First-principles data

crystal  space group  case  experimental value  theory  formation energy [eV per atom]
Ti$_3$SrO$_4$  Immm, no. 71  -  -  r²SCAN+U  -2.73
Ta$_3$Li$_6$Cl$_{13}$  Fm-3m, no. 225  -  -  DFT (r2SCAN)  -1.74
MoSr$_2$O$_5$  Pnma, no. 62  -  -  DFT (r2SCAN)  -2.77
RuCo$_4$BaO$_7$  Cc, no. 9  -  -  r²SCAN+U  -1.54
Pb$_2$PoS  P-3m1, no. 164  -  -  DFT (r2SCAN)  -0.42
TaB6  P-3m1  -  -  DFT (r2SCAN)  -0.16
Bi$_3$GaAg$_3$Sc  P3m1, no. 156  -  -  r²SCAN+rVV10  -0.16
SnPdFeGeS$_4$  P6$_3$mc, no. 186  -  -  r²SCAN+rVV10  -0.34
Fe$_9$O$_{14}$  P-1, no. 2  -  -  r²SCAN+U  -1.62
MoCu$_2$Te$_5$  P-1, no. 2  -  -  r²SCAN+rVV10  -0.10
Pt$_2$MoTi  P2$_1$/m, no. 11  -  -  DFT (r2SCAN)  -0.69
CaSi$_2$Sb  P2$_1$/m, no. 11  -  -  DFT (r2SCAN)  -0.48
Ga$_6$AgAs$_9$  F-43m, no. 216  -  -  r²SCAN+rVV10  -0.20
CuLaSrN$_2$  P4/nmm, no. 129  -  -  DFT (r2SCAN)  -0.93
TaAuSe  P4/nmm, no. 129  -  -  r²SCAN+rVV10  -0.36
Al$_3$FeMnSi  P4$_2$/mnm, no. 136  -  -  DFT (r2SCAN)  -0.23
TiSiO4  I41/a  -  -  DFT (r2SCAN)  -3.00
BeMoO4  P-3  no spin  -  r²SCAN+rVV10  -2.33
AlPO$_4$  Cc, no. 9  -  AlPO4 (phase not stated): formation enthalpy -1733.8 kJ/mol (single crystal, 298 K)  DFT (r2SCAN)  -2.66
MgAl2SbAsSe4  P3m1  -  -  r²SCAN+rVV10  -0.87
Co$_2$Ca$_3$O$_5$Br$_2$  Imm2, no. 44  -  -  r²SCAN+U+rVV10  -2.15
Ti$_3$Cr$_2$SiO$_{10}$  C2, no. 5  -  -  r²SCAN+U  -2.87
Au$_2$O$_3$  P-1, no. 2  NSP calculation  Au2O3 (Fdd2): formation enthalpy -13 kJ/mol (powder, differential scanning calorimetry of thermal decomposition)  DFT (r2SCAN)  -0.05
ZrCu$_2$O$_3$  P1, no. 1  -  -  DFT (r2SCAN)  -2.07